First-principles data

Formula & Symmetry & System & Functional & Remark & Result & measured \\
\hline
LiNbO₂ (lithium niobite) & R3m, #160 & - & r2SCAN & without LO-TO splitting & highest-frequency Γ mode without LO–TO splitting 637 cm-1 & - \\
Ba₃Te₂S & P3̄m1, #164 & electrons in the conduction band & HSE06+SOC & - & Seebeck coefficient (1e+18 cm⁻³ doping, 900 K) -633 μV/K; Seebeck coefficient (1e+19 cm⁻³ doping, 900 K) -436 μV/K; Seebeck coefficient (1e+20 cm⁻³ doping, 900 K) -242 μV/K; Seebeck coefficient (1e+21 cm⁻³ doping, 900 K) -80 μV/K & - \\
BaSi₂P₂ & P4₂mc, #105 & - & r2SCAN & - & phonon cutoff frequency 485 cm-1; frequency of the highest longitudinal optical (LO) mode at the Γ point 480 cm-1; mean phonon frequency 251 cm-1; Debye temperature θ_D from the average phonon frequency 482 K; widest phononic band gap 33 cm-1; vibrational energy at 0 K 46.7 meV/atom & - \\
Mg₂Rh & I4/mmm, #139 & - & r2SCAN & - & plasma energy ħω_p along a 5.1 eV; plasma energy along the c axis 6.4 eV & - \\
YCu₂InO₄ & P3̄m1, #164 & electrons in the conduction band & HSE06+SOC & - & Seebeck coefficient (1e+18 cm⁻³ doping, 600 K) -518 μV/K; Seebeck coefficient (1e+19 cm⁻³ doping, 600 K) -322 μV/K; Seebeck coefficient (1e+20 cm⁻³ doping, 600 K) -139 μV/K & - \\
langasite Ba₃Co₃(TeO₆)(PO₄)₂ & - & - & r2SCAN+U and HSE06 & - & highest polar longitudinal optical phonon frequency 1097 cm-1 & - \\
TeO₂ (tellurium dioxide) & Pnma, #62 & - & r2SCAN and r2SCAN+rVV10 & - & high-frequency dielectric constant ε_∞ 5.25; ionic dielectric constant 71.4; index of refraction (n) 2.29; birefringence magnitude 0.588; optical reflectivity at photon energies below E_g 0.154; electronic contribution to the polarizability 5.94 Å³ per formula unit & TeO2 (alpha, tetragonal paratellurite, P41212): electronic permittivity = 5.38 (single crystal, along c, 300 K, FT-IR reflectance); TeO2 (phase not stated): refractive index = 2.35 (visible); TeO2 (tellurite, Pbca): size of the birefringence = 0.35 (single crystal, at 671 nm) \\
YAg₂BiS₄ & P2/m, #10 & - & r2SCAN & - & static k value 48 & - \\
Sr₃FeMoO₇ & I4mm, #107 & - & r2SCAN+U & - & average volume per atom 13 Å³/atom & - \\
In₂SnTe & I4̄2d, #122 & - & r2SCAN+rVV10 & - & √⟨u_c²⟩ of In at 298 K 0.147 angstrom; square root of the mean-square displacement (MSD) of In along an axis normal to c at 298 K 0.146 angstrom; √⟨u_c²⟩ of Sn at 298 K 0.139 angstrom; square root of the mean-square displacement (MSD) of Sn along an axis normal to c at 298 K 0.139 angstrom; √⟨u_c²⟩ of Te at 298 K 0.127 angstrom; square root of the mean-square displacement (MSD) of Te along an axis normal to c at 298 K 0.129 angstrom & - \\
HfTi₂Ni₃PdAs₄ & Pm, #6 & 300 K & r2SCAN & - & median heat-carrier MFP 57 nm; v_median of heat-carrying phonons 2.6 km/s; median phonon scattering time for heat-carrying modes 17 ps & - \\
SrSi₇P₁₀ & P1, #1 & 600 K & r2SCAN & - & κ_L ∥ a (within one 100 nm grain) 1.1 W m-1 K-1; κ_L along b in a single 100 nm grain 0.97 W m-1 K-1; intragranular κ_lat along the c axis (grain size 100 nm) 0.91 W m-1 K-1 & - \\